Calculated properties

| Formula | Space group | Case | experiment | Functional | Remark | Calculated band-gap energy [eV] |
|---|---|---|---|---|---|---|
| Co2Fe5Ni | #139 | biaxial ε_∥ = +1%, (001) plane | - | PBEsol+DMFT | - | 0.00 |
| AgAlP2S5Se | #1 | - | - | HSE06+D3 | - | 2.81 |
| PbSc2 | #129 | - | - | OFR2 | - | 0.00 |
| Cd2Hg2ZnSe3S2 | Cm | - | - | evGW0@r2SCAN | - | 0.86 |
| indium(II) telluride | #12 | - | InTe (tetragonal TlSe-type, I4/mcm): band gap 0.4 eV (77 K, scanning tunnelling spectroscopy) | r2SCAN+D3(BJ) | - | 1.08 |
| NiSi2Ti | #31 | - | - | hybrid DFT (HSE06) | - | 0.00 |
| Ba2CuO3 | Immm | +2.4% uniaxial strain along [010], other dimensions held | - | PBEsol+DMFT | - | 0.00 |
| RbRhS2 | R-3m | - | - | GW (G0W0@r2SCAN) | - | 1.81 |
| Ti2ZnGa3 | Cmmm | -1% uniaxial strain along [100] | - | HISS | - | 0.00 |
| iron diboride | #191 | - | - | BLYP | doubtful: it relaxed to a cell whose proportions differ from the given one's by over 8% | 0.00 |
| Ta2W5 | #12 | - | - | vdW-DF3-opt2 | - | 0.00 |
| Au14MnSn | #123 | - | - | hybrid DFT (HSE06) | - | 0.00 |
| O8P2Zn3 | #2 | - | - | evGW0@PBEsol | - | 6.13 |
| MnFe2CoNi | Fmm2 | +2% uniaxial strain along [010] | - | hybrid DFT (HSE06) | - | 0.00 |
| As2BiInSe2Te4 | #6 | - | - | rev-vdW-DF2 | - | 0.00 |
| CaOF | C2/m | +3.6% biaxial strain in the (001) plane, other dimensions held | - | mBEEF | - | 4.40 |
| SiHCl3 | P63 | at 2 GPa | - | DD-r2SCANH+SOC | - | 9.54 |
| CSi2Sn9 | #156 | uniaxial strain ε = -0.8% along [1-100] | - | optB86b-vdW | - | 0.00 |
| Sc4IrPt2Zn | R-3m | - | - | hybrid DFT (HSE06) | - | 0.00 |
| CHf6O2 | #162 | - | - | HISS | - | 0.00 |
| CsHgSbCl6 | P312 | - | - | DFT-PBEsol | - | 2.42 |
| Ag2S3SnTeZn | #8 | +4.5% [100]/[010] shear strain | - | DFT (r2SCAN) | - | 0.33 |
| Hf4N3 | R-3m | - | - | DFT-PBEsol | - | 0.00 |
| hexagonal WSi2 | P6222 | - | WSi2 (hexagonal, P6222): band gap 0.4 eV (film, thermal gap from intrinsic region above 800 K, metastable phase, sheet resistivity vs temperature) | hybrid DFT (HSE06) | - | 0.46 |
| C6N4 | P21/c | - | - | rev-vdW-DF2 | - | 2.02 |
| C5H5ClIAs | P21/m | - | - | DD-r2SCANH | - | 4.50 |
| Br4IIn5 | #12 | +1.2% [001]/[010] shear strain | - | DFT (r2SCAN) | - | 1.45 |
| AgCuMgSe2SiTe2 | #5 | - | - | DFT-PBEsol | - | 0.45 |
| C2H8N2 | P21/c | - | - | rVV10 | - | 4.02 |
| Ba3Y4O9 | R3 | +1% biaxial strain in the (10-10) plane | unstrained Ba3Y4O9 (R3): band gap 5.59 eV (powder, diffuse reflectance) | DFT-PBEsol | - | 3.40 |
| GeSe2Sn | #12 | uniaxial strain ε = -2% along [0001] | - | AM05 | - | 0.00 |
| BeLi2SiTe4 | #1 | biaxial ε_∥ = +1.5%, (001) plane | - | sX-LDA | - | 0.86 |